Computed values

compound	space group	system	theory	volume [Å3/atom]	expt.
C2H12F6N2Si	C2/c, No. 15	-	BEEF-vdW	9.9	-
O2Pu2S	P-3m1, No. 164	+2.4% uniaxial strain parallel to [0001]	MACE-MPA-0 (machine-learned potential)	17.5	unstrained O2Pu2S (P-3m1): volume = 18.13 Å³/atom (diffraction)